DFT results

NiCu2Sn intermetallic (P-6m2, #187) | PET-OMat-S (machine-learned potential) | volume: 16 Å³ per atom [measured: NiCu2Sn (Fm-3m): volume = 13.26 Å³/atom (diffraction)]
Cd2OTe (P3m1, #156), external pressure of 2 GPa | LDA | density of states within about 0.2 eV of the Fermi level: 0.260 states/eV per atom
lanthanum bismuth aluminum oxide (LaBiAl2O6) (P4/mmm, #123) | r²SCAN+D3(BJ)-ATM | lowest optical phonon at the zone centre (negative if imaginary): -128.2 cm⁻¹
wurtzite indium monoantimonide | PBE (remark: without LO-TO splitting) | highest zone-center phonon frequency: 166 cm⁻¹ [measured: InSb (F-43m): highest zone-centre phonon = 179.5 cm⁻¹ (300 K, THz-TDS and far-FTIR reflectivity)]
PbSnSe2 (R-3m) | PBE | density: 6.942 g/cm³ | mean distance to the nearest neighbour: 3.054 Å | lattice constant a: 4.341 Å | lattice constant c: 21.28 Å | mean distance from the Se site to its 6 nearest neighbours: 3.070 Å
TiBiFe2O6 (R3), -2.25% uniaxial strain along [0001] | SevenNet-0 (machine-learned potential) (remark: not the ground state) | volume: 12 Å³ per atom
InGa2Al3N6 (Cm), -1.5% uniaxial strain along [100] | GW (G0W0@PBEsol) | calculated smallest direct gap: 3.718 eV
potassium bismuth hafnium oxide (KBiHf2O6) (P4/mmm, #123) | PBEsol (remark: doubtful) | hole mass (harmonic mean over directions): 1.682 m_e
nickeline (nickel monoarsenide) (P63/mmc, #194), external pressure of 2.5 GPa | PBE | resistivity times mean free path, ρλ (in the basal plane): 8.505 10⁻¹⁶ Ω m² | resistivity times mean free path, ρλ (along c): 7.820 10⁻¹⁶ Ω m²
MgCo2O4 (magnesium cobaltite) (Fd-3m, #227) | PBEsol | calculated band gap: 0.8 eV
InGa7As8 (P3m1) | PET-MAD-S 1.6+D3(BJ) (machine-learned potential) | formation energy: -0.4 eV per atom
inverse Heusler Mn2CoGe (F-43m, #216), uniaxial [001] strain of +1% | PBEsol (remark: doubtful) | volume: 11 Å³ per atom
wurtzite indium mononitride (P63mc, #186) | HSE06 | calculated smallest direct gap: 0.728 eV [measured: band gap = 0.7 eV (approximate)]
GaSe (gallium monoselenide), nanosheet, in-plane εxx = εyy = +1.6% | PBE (remark: without LO-TO splitting) | highest zone-center phonon frequency: 269 cm⁻¹
Ho4NiCd (F-43m) | PBE (remark: 4f levels left out) | calculated gap between filled and empty bands at the mesh's k-points, which can be wider than the band gap (0 if under 0.1 eV): 0.00 eV
Ba2AlTaO6 (barium aluminum tantalate) (P4/mmm, #123), +3.6% shear, axes [100] and [001] | PBEsol | energy relative to the unstrained cell: 6.671 meV/atom | shear stress: 4.648 GPa
CoSO4 (Cmcm), spins alternating (001) planes | r²SCAN+rVV10 | calculated smallest direct gap: 1.801 eV
In2AlP2Sb (Imm2, #44), uniaxial [001] strain of +2% | SCAN | calculated band gap: 0.5 eV
MgCdZn4O6 (P2/m) | PBEsol | mean electron effective mass: 0.18 electron masses
TiWGe (P-62m) | r2SCAN (remark: doubtful: it includes the strain energy of another functional's geometry) | formation energy: -0.3 eV per atom
Hf3Co3Ge2Si (P-6) | PBE (remark: doubtful) | net magnetic moment: 0.1 μB per atom
strontium hafnium zirconium oxide (Sr2HfZrO6) (Pmm2, #25) | PBEsol | calculated band gap: 3.5 eV
LuScO2Br2 (P4mm, #99) | revPBE | mean electron effective mass: 2.17 electron masses
B3V3N8 (P-6, #174), uniaxial [1-100] strain of -1.5% | PBEsol | volume: 10 Å³ per atom